First-principles data

With r2SCAN+D3(BJ), we obtain for an isolated sheet of I2 S1 Sb2 Se1 (ε_biax = -3% in plane) (remark: doubtful) an orientationally averaged effective hole mass (harmonic average) of 1.483 m0.

Calculations on cubic Mn1 Se2 (Pa-3) with r2SCAN yield a net magnetization of 1.7 μB/atom. In experiments on Mn1 Se2 (P-3m1), the saturation moment per atom is 1.3 μB (monolayer, film, approximate, MBE-grown on GaSe-seeded GaAs).

Calculations on ScAgCl4 (P2/m) with PBE+D3(BJ) yield a bulk modulus of 17 GPa.

Calculations on cubic Laves phase LuAl2 (Fd-3m) with PW91 yield a min. optical phonon freq. at Γ (imag. as negative) of 111.8 cm^-1.

Calculations on orthorhombic Ir1 Ru3 (Pmm2) (under biaxial strain of +4.5% in the (001) plane, other dimensions fixed) with PET-OMat-S (machine-learned potential) yield an energy difference ΔE with respect to the unstrained lattice of 117.3 meV/atom and a ⟨σ∥⟩ (tension positive) of 26.40 GPa.

Calculations on orthorhombic Co7 Fe1 (Cmm2) (-2% [010] uniaxial strain) with PBE yield a distance from cobalt to the furthest atom in its first coordination sphere of 2.513 Å and an average strain perpendicular to the loading direction of 0.470 %.

Calculations on monoclinic Co1 W7 (C2/m) with r2SCAN (remark: not the ground state) yield a ⟨dNN⟩ (Co site, 8-fold coordination) of 2.722 Å.

Calculations on rock salt RbBr (Fm-3m) (2 GPa) with revTPSS yield an atomic volume of 38 Å³ per atom. In experiments on RbBr (Fm-3m) at ambient pressure, the volume is 40.65 Å³/atom (diffraction).

With PBE, we obtain for cubic La2 Ni1 O6 Ti1 (Fm-3m) (remark: not the ground state; doubtful: it includes the strain energy of another functional's geometry) a ΔEf of -2.8 eV per atom.

With r2SCAN, we obtain for monoclinic ordered Sc0.75Ga0.25N (P2_1/m) a ⟨dNN⟩ (Ga site, 6-fold coordination) of 2.188 Å.

With LDA, we obtain for Li2PbTeO6 (R3) a ΔEf of -1.7 eV per atom.

With WC, we obtain for cubic In2 Li1 Ru1 (Fm-3m) ((110) plane strained biaxially by +1.5%) a calculated band gap of 0.0 eV.

With SevenNet-l3i5 (machine-learned potential), we obtain for tetragonal Fe1 La4 Ru3 Si4 (I-42m) an elastic tensor component C44 of 20.90 GPa.

With TPSS, we obtain for orthorhombic Mo1 Nb1 S8 W2 (Pmm2) (remark: doubtful: it includes the strain energy of another functional's geometry) a ΔEf of -0.9 eV per atom.

With GW (G₀W₀@LDA), we obtain for rock salt CsBr (Fm-3m) a calculated band gap of 6.8 eV. When CsBr (Pm-3m) is measured, the band gap is 7.3 eV.

Calculations on tetragonal Ba1 Nb3 O9 Sr2 (P4/mmm) ((001) plane strained biaxially by -2.25%) with rev-vdW-DF2 yield a ⟨σ∥⟩ (tension positive) of -9.646 GPa.

With PET-OMAD-S (machine-learned potential), we obtain for orthorhombic Ag3 In3 Sn2 (Pmm2) a ΔEf of 0.1 eV per atom.

With PBEsol, we obtain for orthorhombic N3 W2 Zr1 (Immm) a density ρ of 13.16 g/cm^3, a mean nearest-neighbour distance of 2.155 Å, a lattice parameter a of 3.096 Å, a b lattice parameter of 4.404 Å, a lattice constant c of 9.272 Å and a ⟨dNN⟩ (Zr site, 6-fold coordination) of 2.247 Å.

With PBE, we obtain for hexagonal Ge6 Mn6 Sc1 (P6/mmm) (+3% [1-100] uniaxial strain) an atomic volume of 14 Å³ per atom. Experimentally, unstrained Ge6 Mn6 Sc1 (P6/mmm) has a volume of 14.33 Å³/atom (diffraction).

With revTPSS, we obtain for hexagonal Ta1 Te4 W1 (P-6m2) a DOS within ~0.2 eV of EF of 0.522 states/eV per atom.

Calculations on trigonal Ag1 Ba1 F6 Ga1 (P312) with PET-MAD-S 1.6 (machine-learned potential) yield a bulk modulus of 55 GPa.

Calculations on rhombohedral Ga1 In1 Se1 Te1 (R3m) with LDA yield an atomic volume of 29 Å³ per atom.

Calculations on tetragonal C1 N1 Ti2 (P4/mmm) (6 GPa) with LAK yield an atomic volume of 10 Å³ per atom.

With PBE, we obtain for SnCdS2 (P4/mmm) an atomic volume of 23 Å³ per atom.

With rev-vdW-DF2, we obtain for trigonal Cu1 Ge2 O5 Sn1 (P3m1) ((0001) plane strained biaxially by +1.5%) an atomic volume of 15 Å³ per atom.

With PBE, we obtain for monoclinic Hf1 Pt1 S2 Te2 (Pm) ((001) plane strained biaxially by -1%) a DOS within ~0.2 eV of EF of 0.185 states/eV per atom.

Calculations on orthorhombic Rh5 Ti3 (Pbam) (shear strain of +2.25% between the [100] and [001] directions) with PBE yield a DOS within ~0.4 eV of EF of 0.542 states/eV per atom, an energy difference ΔE with respect to the unstrained lattice of 2.252 meV/atom and a shear component of the stress tensor of 2.183 GPa.

With PBEsol+D3(BJ), we obtain for CdCl2 (R-3m) (+4.5% shear strain between [1-100] and [0001]) a min. optical phonon freq. at Γ (imag. as negative) of 132.9 cm^-1.

With MACE-MPA-0 (machine-learned potential), we obtain for tetragonal Ga3 S4 Sb1 (I4/mmm) ((001) plane strained biaxially by -3%) an atomic volume of 20 Å³ per atom.

With PBE, we obtain for NiAs-type CrAs (P63/mmc) a DOS within ~0.2 eV of EF of 0.582 states/eV per atom, a Fermi-surface average of vF of 3.861 10⁵ m/s, a spin polarization P close to the Fermi level of 22.90 % and a maximum spin magnetic moment on a single atom of 2.261 Bohr magnetons. Experiment gives CrAs (MnP type, Pnma) an ordered moment of 1.7 μB (for Cr).

With PBE+D3(BJ), we obtain for tetragonal Bi1 Cl2 Pr1 Te2 (P4mm) a net magnetization of 0.3 μB/atom.

With PBE0, we obtain for trigonal Cd3 S2 Se1 (P3m1) (3 GPa) a calculated band gap of 2.6 eV.